We ran PET-OMat-S (machine-learned potential) on rhombohedral Al<sub>2</sub>NP (R3m) and found that its volume is 15.2 Å³/atom. When orthorhombic ZrTa<sub>2</sub>HfSi<sub>4</sub> (Pmm2) (biaxially strained by +2% in the (001) plane) is calculated with r²SCAN, the longest distance from Hf to its first shell of neighbours is 3.102 Å and the strain normal to the (001) plane is -2.395 %. When TiZrO4 (P-4m2) is calculated with TPSS, the formation energy is -3.16 eV/atom. As measured, TiZrO4 (alloy, Pbcn) has a formation enthalpy of -3.496 eV/atom (298.15 K, oxide-melt solution calorimetry). We ran revPBE on tetragonal TiCsICl<sub>2</sub> (P4/mmm) (-1.5% uniaxial strain parallel to [100]) and found that its magnetic moment is 0.40 μB/atom. When a 2D slab of ScSb<sub>3</sub>Se<sub>3</sub>Te<sub>3</sub> is calculated with LDA, the calculated band gap is 0.74 eV. When orthorhombic Cu<sub>3</sub>Ni (Cmmm) (biaxially strained by -2.4% in the (100) plane) is calculated with PET-OMat-S (machine-learned potential), the volume is 11.2 Å³/atom. We ran PET-MAD-S 1.6+D3(BJ) (machine-learned potential) on orthorhombic Zn<sub>4</sub>MgSeTe<sub>4</sub> (Imm2) (uniaxially strained by +2.4% along [001], zero transverse strain) and found that its energy relative to the unstrained cell is 3.447 meV/atom and its uniaxial stress, positive in tension is 1.620 GPa. We ran PBE+U on monoclinic Fe<sub>5</sub>O<sub>2</sub>F<sub>8</sub> (P2<sub>1</sub>) and found that its lattice constant a is 7.999 Å, its lattice constant b is 4.773 Å, its lattice constant c is 10.06 Å and its β of the conventional cell is 107.7 °. When hexagonal zirconium orthosilicate (ZrSiO<sub>4</sub>) (P6<sub>3</sub>mc) ((0001)-plane biaxial strain: +3%, cell clamped out of plane) is calculated with SevenNet-0 (machine-learned potential), the energy relative to the unstrained cell is 29.84 meV/atom and the mean in-plane stress, positive in tension is 6.295 GPa. When rhombohedral ZnRb<sub>4</sub>PAs (R3m) is calculated with revPBE+D3(BJ), the formation energy is -0.34 eV/atom. When orthorhombic ordered Ta<sub>0.25</sub>Nb<sub>0.75</sub>N (Pmm2) (uniaxially strained by +3% along [010], zero transverse strain) is calculated with PBE, the calculated band gap is 0.40 eV. When Li2CoCl4 (Cmmm) is calculated with PBE, the largest spin moment on one atom is 2.548 μB. Experimentally, it has an ordered moment of 2.1 μB (for Co, 1.5 K, zero-field neutron powder diffraction). When cubic niobium mononitride (NbN) (Fm-3m) is calculated with PBE, the volume is 10.8 Å³/atom. Experiment gives it a volume of 10.47 Å³/atom (diffraction). We ran SevenNet-0 (machine-learned potential) on rhombohedral Ge<sub>2</sub>Pb<sub>3</sub>C<sub>3</sub>Sn<sub>2</sub> (R3m) and found that its volume is 22.3 Å³/atom. We ran PBEsol on C15 Al<sub>2</sub>Ca (remark: without LO-TO splitting) and found that its highest zone-center phonon is 360 cm-1. When hexagonal HfSiC<sub>2</sub> (P6<sub>3</sub>mc) is calculated with PBE, the lowest optical phonon at the zone centre (negative if imaginary) is 46.81 cm⁻¹. When orthorhombic CuFeBC (Amm2) is calculated with LDA (remark: not the ground state), the magnetic moment is 0.00 μB/atom. When β-MgCl2 (P-3m1) is calculated with r2SCAN+D3(BJ), the lowest optical phonon at the zone centre (negative if imaginary) is 163.5 cm⁻¹. We ran MS2 on hexagonal HfAlN<sub>2</sub>F (P-6m2) and found that its calculated smallest direct gap is 2.076 eV. When a 2D slab of ordered AlSe<sub>0.5</sub>S<sub>0.5</sub> (+3% in-plane biaxial strain) is calculated with LDA, the lowest optical phonon at the zone centre (negative if imaginary) is 74.10 cm⁻¹. We ran r²SCAN on alpha-zirconium and found that its bulk modulus is 95 GPa. As measured, Zr (P63/mmc) has a bulk modulus of 94.9 GPa (298 K). When trigonal InCoAu<sub>2</sub> (P3m1) is calculated with PBEsol, the density of states within about 0.2 eV of the Fermi level is 0.877 states/eV per atom, the mean Fermi velocity is 2.816 10⁵ m/s, the spin polarisation near the Fermi level is -64.12 %, the largest spin moment on one atom is 1.499 μB, the Drude plasma energy (mean over directions) is 5.128 eV and the Drude plasma energy (in the basal plane) is 5.088 eV. We ran PBE+D3(BJ) on trigonal SnTiS<sub>2</sub>Se<sub>2</sub> (P3m1) (biaxially strained by -1% in the (0001) plane) and found that its volume is 21.7 Å³/atom. When cubic ordered Cd<sub>0.25</sub>Zn<sub>0.75</sub>S (P-43m) is calculated with TPSS (remark: doubtful: it includes the strain energy of another functional's geometry), the formation energy is -0.71 eV/atom. When orthorhombic CrZrHfN<sub>3</sub> (Imm2) is calculated with PBEsol (remark: doubtful), the formation energy is -1.46 eV/atom. We ran MACE-MPA-0 (machine-learned potential) on monoclinic Zr<sub>2</sub>Al<sub>2</sub>O<sub>7</sub> (C2/m) and found that its volume is 13.1 Å³/atom. When orthorhombic W<sub>3</sub>ZrSi<sub>4</sub> (Pmm2) is calculated with PET-OMat-S (machine-learned potential) (remark: doubtful: it relaxed to a cell whose proportions differ from the given one's by over 8%), the volume is 15.9 Å³/atom. When trigonal ordered MoS<sub>1.5</sub>Se<sub>0.5</sub> (P3m1) is calculated with rev-vdW-DF2, the density is 5.502 g/cm³, the mean distance to the nearest neighbour is 2.432 Å, the lattice constant a is 3.200 Å, the lattice constant c is 12.49 Å and the mean distance from the Mo site to its 6 nearest neighbours is 2.443 Å. We ran PET-OMat-S (machine-learned potential) on Nb3Ni2Al7 (Fmmm) and found that its volume is 15.5 Å³/atom. When cubic zirconium oxide sulfide (ZrOS) (F-43m) is calculated with r²SCAN (remark: doubtful: the cell is unstable against strain in DFT), the elastic constant C11 is 301.7 GPa, the elastic constant C12 is 77.20 GPa and the elastic constant C44 is -2208 GPa. We ran r²SCAN on Li3Ge (Fm-3m) and found that its mean Fermi velocity is 7.782 10⁵ m/s. When epsilon-FeSi (P213) (+1.6% uniaxial strain along [111]) is calculated with HSE03 (remark: doubtful: the step to a band edge, which was taken from another method's bands, may not hold here), the calculated band gap is 1.12 eV. As measured, unstrained FeSi (B20, P213) has a band gap of 0.06 eV (approximate value).